Computed values

Li3As (space group Fm-3m) by GW (G0W0 from PBE) -> computed smallest direct gap 3.371 eV
rutile HfO2 by HSE06@PBE -> computed VBM–CBM gap 5.80 eV [measured: HfO2 (P21/c): band gap 5.9 eV]